Calculated properties

Mg15Mn (space group P-6m2), Au substituting for Mg (site 2 of 5), 1 in 30 / HSE06 (remark: doubtful) / net magnetic moment of the simulation cell (spin only) 8.239 Bohr magnetons
LiZrRhSn (space group F-43m, cubic), neutral point defect Vac_{Rh}, supercell size: 32 atoms / rVV10 / net magnetic moment of the simulation cell (spin only) 0.971 Bohr magnetons / maximum local spin moment 0.056 Bohr magnetons
MnSnF6 (space group P-1, triclinic), point defect Mg_{Mn}, sublattice concentration 1/4 / r²SCAN+rVV10 / net magnetic moment of the simulation cell (spin only) 5 Bohr magnetons / maximum local spin moment 4.413 Bohr magnetons
InAlSb2 (space group R3m), Ge substituting for Al (site 2 of 2), 1 in 8 / WC (remark: doubtful) / net magnetic moment of the simulation cell (spin only) 0.127 Bohr magnetons / maximum local spin moment 0.017 Bohr magnetons
Cd8S5SeTe2 (space group Pmm2, orthorhombic), point defect As_{Te}, sublattice concentration 1/4 / HLE16 (remark: doubtful) / net magnetic moment of the simulation cell (spin only) 0.998 Bohr magnetons / maximum local spin moment 0.334 Bohr magnetons
In3GaAl2As6 (space group Cm, monoclinic), neutral point defect Al_{As} (next to 1 Al and 3 In), supercell size: 36 atoms / PBEsol (remark: doubtful) / net magnetic moment of the simulation cell (spin only) 0.332 Bohr magnetons / maximum local spin moment 0.050 Bohr magnetons
Ba2CuGe2O7 (space group P-421m), F substituting for O (next to 2 Ge), 1 in 28 / PBEsol / net magnetic moment of the simulation cell (spin only) 3 Bohr magnetons / maximum local spin moment 0.496 Bohr magnetons
KFeMo2O8 (space group P-3m1), neutral K interstitial, 36-atom cell / PBEsol / net magnetic moment of the simulation cell (spin only) 14 Bohr magnetons / maximum local spin moment 3.735 Bohr magnetons
KNiAu3C6N6 (space group P312), neutral N-on-C antisite, 34-atom cell / r2SCAN / net magnetic moment of the simulation cell (spin only) 3 Bohr magnetons / maximum local spin moment 1.704 Bohr magnetons
MgLa2GeO6 (space group R-3, rhombohedral), point defect Ta_{Mg}, sublattice concentration 1/4 / r²SCAN+D3(BJ)-ATM / net magnetic moment of the simulation cell (spin only) 3 Bohr magnetons / maximum local spin moment 1.126 Bohr magnetons
zircon-type ScVO4 (space group I4_1/amd, tetragonal), point defect La_{V}, La doping level: 12.5% / r²SCAN+D3(BJ) / net magnetic moment of the simulation cell (spin only) 0.000 Bohr magnetons / maximum local spin moment 0.000 Bohr magnetons
Ca2YCu2 (space group P4/mbm, tetragonal), point defect Mn_{Cu}, sublattice concentration 1/12 / r2SCAN (remark: doubtful) / net magnetic moment of the simulation cell (spin only) 3.869 Bohr magnetons
ordered In0.6Ga0.4N (space group Cm, monoclinic), point defect Si_{N} (site 2 of 5), sublattice concentration 1/15 / LDA (remark: doubtful: the moment doesn't fit the electron count, so bands are partly filled on this k-mesh) / net magnetic moment of the simulation cell (spin only) 0.687 Bohr magnetons / maximum local spin moment 0.217 Bohr magnetons
ScMoO4F (space group C2/m, monoclinic), neutral point defect Vac_{Sc}, supercell size: 28 atoms / PBEsol (remark: doubtful: the cell isn't fully relaxed) / net magnetic moment of the simulation cell (spin only) 3 Bohr magnetons / maximum local spin moment 0.428 Bohr magnetons
WV2O6 (space group P42/mnm) / PBEsol / net magnetic moment of the simulation cell (spin only) 7.068 Bohr magnetons / maximum local spin moment 1.254 Bohr magnetons [experimental value: ordered moment 0.9 μB (for V, neutron powder diffraction)]
Ba3PtO4 (space group I4/mmm, tetragonal), neutral point defect Vac_{Pt}, supercell size: 32 atoms / PBEsol (remark: doubtful) / net magnetic moment of the simulation cell (spin only) 0.155 Bohr magnetons / maximum local spin moment 0.055 Bohr magnetons
sillimanite (Al2SiO5) (space group Pnma, orthorhombic), point defect Ge_{Al} (6-fold site), sublattice concentration 1/8 / r2SCAN (remark: doubtful) / net magnetic moment of the simulation cell (spin only) 0.500 Bohr magnetons / maximum local spin moment 0.150 Bohr magnetons
InGa5Al2N8 (space group P-4m2, tetragonal), point defect Si_{N} (next to 1 Al and 3 Ga), sublattice concentration 1/16 / LDA / net magnetic moment of the simulation cell (spin only) 0.924 Bohr magnetons / maximum local spin moment 0.396 Bohr magnetons
K2CoSnO4 (space group I-4, tetragonal), neutral point defect Vac_{Sn}, supercell size: 32 atoms / PBEsol / net magnetic moment of the simulation cell (spin only) 16 Bohr magnetons / maximum local spin moment 2.725 Bohr magnetons
Y3Sc3In2N8 (space group Pm, monoclinic), neutral point defect Vac_{In} (site 2 of 2), supercell size: 32 atoms / HSE06 / net magnetic moment of the simulation cell (spin only) 3 Bohr magnetons
Sc2S3 (space group Fddd, orthorhombic), point defect Ge_{S} (site 2 of 2), sublattice concentration 1/24 / r2SCAN / net magnetic moment of the simulation cell (spin only) 2 Bohr magnetons / maximum local spin moment 0.712 Bohr magnetons
rhombohedral KNbO3 (space group R3m, rhombohedral), point defect Ni_{Nb}, Ni doping level: 25% / PBEsol (remark: doubtful: the moment doesn't fit the electron count, so bands are partly filled on this k-mesh) / net magnetic moment of the simulation cell (spin only) 0.622 Bohr magnetons / maximum local spin moment 0.065 Bohr magnetons
NaMnSi2O6 (space group C2/c, monoclinic), point defect Ni_{Mn}, sublattice concentration 1/4 / PBEsol / net magnetic moment of the simulation cell (spin only) 13 Bohr magnetons / maximum local spin moment 3.174 Bohr magnetons
Fr2PdH6 (space group Fm-3m, cubic), neutral point defect H_{i}, supercell size: 36 atoms / LDA / net magnetic moment of the simulation cell (spin only) 1 Bohr magnetons